Simulation summary

Crystal & Space group & Theory & Remark & Result & observed \\
\hline
tetragonal CaTmMn$_2$C$_2$ & No. 115 & r²SCAN & - & crystallographic density D$_x$ 5.74 g/cc; energy above the convex hull of competing phases 90 meV per atom; density of states at the Fermi level 0.29 per eV per atom & - \\
tetragonal YCo$_2$Al$_2$B & No. 123 & r²SCAN & - & V/N 14.1 Å³ per atom & - \\
hexagonal AuGaTiS$_4$ & No. 186 & r²SCAN+rVV10 & the magnetic order is undecided & largest site-resolved magnetic moment 0.26 Bohr magnetons; net magnetization 0.00 T; modulus of the electron spin polarization P(E$_F$) 0.00 %; energy of the lowest non-ferromagnetic order relative to the ferromagnetic state 0.0 meV per magnetic atom & - \\
orthorhombic W$_3$CrPt$_8$ & No. 47 & r²SCAN & - & largest site-resolved magnetic moment 3.07 Bohr magnetons; energy of the lowest non-ferromagnetic order relative to the ferromagnetic state -277 meV per magnetic atom & - \\
Th3IrO4H5 & P4/mbm & r²SCAN+rVV10 & - & magnetic moment per atom 0.00 Bohr magnetons per atom & - \\
cubic BaTcO$_3$ & No. 221 & HSE & - & formation energy from the elements -2.26 eV per atom & - \\
monoclinic Al$_2$SiO$_5$ & No. 15 & SCAN & - & magnetic moment per atom 0.00 Bohr magnetons per atom & - \\
orthorhombic ordered Hg$_{0.5}$Zn$_{0.5}$F$_2$ & No. 36 & r²SCAN & - & V/N 13.4 Å³ per atom & - \\
monoclinic Ba$_4$CuN$_3$ & No. 10 & r²SCAN+rVV10 & - & largest site-resolved magnetic moment 0.23 Bohr magnetons; net magnetization 0.00 T; modulus of the electron spin polarization P(E$_F$) 40 %; energy of the lowest non-ferromagnetic order relative to the ferromagnetic state -50 meV per magnetic atom & - \\
monoclinic BiV$_2$O$_5$ & No. 14 & r²SCAN+U & - & formation energy from the elements -2.18 eV per atom & - \\
hexagonal Mg$_3$B$_6$C$_8$ & No. 173 & r²SCAN & - & shear modulus G 101 GPa; E 250 GPa & - \\
TiHg & P4/mmm & r²SCAN & - & V/N 18.6 Å³ per atom & volume = 18.29 Å³/atom (diffraction) \\
monoclinic GaZr$_2$MoN$_5$ & No. 12 & r²SCAN & - & formation energy from the elements -1.10 eV per atom & - \\
Cs4LiInSn3 & P1 & QSGW & - & smallest direct gap from quasiparticle self-consistent GW 1.44 eV & - \\
monoclinic NbVSiO$_5$ & No. 15 & r²SCAN+U & not an altermagnet & maximum spin polarization of the current over all directions 0.00 %; maximal altermagnetic spin-splitting energy 0.00 eV; average altermagnetic spin splitting 0.000 eV & - \\
orthorhombic RbBC$_8$ & No. 40 & r²SCAN+rVV10 & - & crystallographic density D$_x$ 2.29 g/cc; energy above the convex hull of competing phases 9 meV per atom; cohesive energy per atom 6.98 eV per atom & - \\